Task: estimate the DFT-PBEsol result for Na₂HgGeS₄ (space group I-42m, tetragonal).
Answer: heat of formation -0.66 eV atom⁻¹

Task: estimate the PET-OMat-S (machine-learned potential) result for VNi₈ (space group I4/mmm, tetragonal).
Answer: C44 134.3 GPa, isotropic Poisson ratio (VRH) 0.303, isotropic aggregate V_P 6.093 km/s, isotropic aggregate V_S 3.239 km/s and elastic-constant Debye temperature T_D 485.9 K

Measurements on unstrained MnGe (B20, P213) find an ordered moment of 1.81 μB (for Mn, neutron powder diffraction).
Q: What does DFT-HSE06 give for B20 manganese monogermanide (uniaxial strain ε = -3% along [001])?
A: The density of states within about 0.2 eV of the Fermi energy is 0.365 states/eV per atom, the spin polarisation in the vicinity of the Fermi level is -15.13 % and the highest spin magnetic moment among all atomic sites is 3.034 μ_B.

Q: What does SevenNet-l3i5 (machine-learned potential) give for GaAl₄P₂As₃ (space group R3m, rhombohedral) (sheared by +1.8% between the [11-20] and [0001] axes)?
A: The E_strain is 0.680 meV/atom and the τ is 0.541 GPa.